{"compound": "Pd3B", "space_group": "Pnma, orthorhombic", "system": "(001)-oriented surface, 9.7 Å slab", "method": "r²SCAN+rVV10", "electron work function [eV]": 5.0}
{"compound": "ordered TiGe0.5Si1.5", "space_group": "P2/c, monoclinic", "system": "(001)-oriented surface, 4.3 Å slab", "method": "DFT (r2SCAN)", "electron work function [eV]": 3.9}
{"compound": "CaLaCd2", "space_group": "Fm-3m, cubic", "system": "(110)-oriented surface, 8.1 Å slab", "method": "DFT-PBEsol", "electron work function [eV]": 3.3}
{"compound": "NbW2Mo2", "space_group": "Fmmm, orthorhombic", "system": "(010)-oriented surface, 9.0 Å slab", "method": "DFT-PBE", "electron work function [eV]": 4.5}
{"compound": "Sc2BC2", "system": "film with its surfaces parallel to the (110) planes, around 9 Å in thickness", "method": "DFT-PBE", "electron work function [eV]": 3.3}
{"compound": "MnTiAsSb", "space_group": "P3m1, trigonal", "system": "(11-20)-oriented surface, 3.7 Å slab", "method": "DFT-PBEsol", "electron work function [eV]": 5.0}
{"compound": "Nb2CN", "space_group": "R-3m, rhombohedral", "system": "(10-10)-oriented surface, 4.5 Å slab", "method": "DFT-PBEsol", "electron work function [eV]": 4.3}
{"compound": "2H-TaS2", "space_group": "P63/mmc, hexagonal", "system": "2D form, 1-layer", "method": "DFT (LDA)", "electron work function [eV]": 6.2, "lab value": "TaS2 (P63/mmc): work function = 5.6 eV"}
{"compound": "alpha-Sr2CrO4", "space_group": "I4/mmm, tetragonal", "system": "(001)-oriented surface, 12.7 Å slab", "method": "DFT-PBEsol", "electron work function [eV]": 2.6}
{"compound": "SnGe4C", "space_group": "P3m1, trigonal", "system": "(11-20)-oriented surface, 3.9 Å slab", "method": "DFT (r2SCAN)", "electron work function [eV]": 4.6}
{"compound": "RuPtAuCu", "space_group": "Pmm2, orthorhombic", "system": "(110)-oriented surface, 9.0 Å slab", "method": "DFT (r2SCAN)", "remark": "doubtful", "electron work function [eV]": 5.2}
{"compound": "NbMoN2", "space_group": "P-6m2", "system": "(11-20) surface, 8.8 Å film", "method": "DFT-PBEsol", "electron work function [eV]": 4.2}
{"compound": "Fe", "space_group": "Fm-3m", "system": "(111) surface, 15.7 Å film", "method": "DFT-PBE", "remark": "doubtful", "electron work function [eV]": 5.1, "lab value": "Fe (bcc, Im-3m): work function = 4.81 eV (single crystal, (111) face, photoemission)"}
{"compound": "HfTaSe4", "system": "sheet", "method": "DFT-PBEsol", "electron work function [eV]": 4.9}
{"compound": "In", "system": "film with its surfaces parallel to the (001) planes, about 9 Å thick, with aluminum in place of the outermost indium", "method": "DFT-PBE", "remark": "doubtful", "electron work function [eV]": 3.9}
{"compound": "C49 HfSi2", "system": "(001)-oriented surface, 5.5 Å slab", "method": "DFT-PBE", "electron work function [eV]": 4.3, "lab value": "HfSi2 (Cmcm): work function = 4.51 eV (298 K)"}
{"compound": "Li2MgPb", "space_group": "P63/mmc, hexagonal", "system": "(0001)-oriented surface, 13.0 Å slab", "method": "HSEsol", "remark": "doubtful: the k-mesh, or the interpolation on it, may be too coarse", "electron work function [eV]": 3.1}
{"compound": "ZrAlC2", "space_group": "P4/mmm, tetragonal", "system": "(110)-oriented surface, 9.1 Å slab", "method": "DFT (LDA)", "electron work function [eV]": 4.5}
{"compound": "CoPdNiSi6", "space_group": "Imm2, orthorhombic", "system": "(100)-oriented surface, 5.7 Å slab", "method": "DFT-PBEsol", "electron work function [eV]": 4.9}
{"compound": "IrCoAl2", "space_group": "P4/mmm", "system": "(110) surface, 6.2 Å film", "method": "DFT-PBE", "remark": "doubtful", "electron work function [eV]": 5.0}
{"compound": "PtSSe", "system": "P at the S position (PS) in a sheet, substitution level 1/12", "method": "DFT-PBE", "remark": "doubtful", "electron work function [eV]": 5.5}
{"compound": "TiCrN2", "space_group": "P4/mmm, tetragonal", "system": "(110)-oriented surface, 4.2 Å slab", "method": "DFT-PBE", "electron work function [eV]": 3.1}
{"compound": "delta′-Ti2N", "space_group": "I41/amd, tetragonal", "system": "(001)-oriented surface, 11.0 Å slab", "method": "DFT (r2SCAN)", "electron work function [eV]": 3.6}
{"compound": "HfNi2Si2", "space_group": "I4/mmm, tetragonal", "system": "(100)-oriented surface, 5.6 Å slab", "method": "DFT-PBEsol", "electron work function [eV]": 4.7}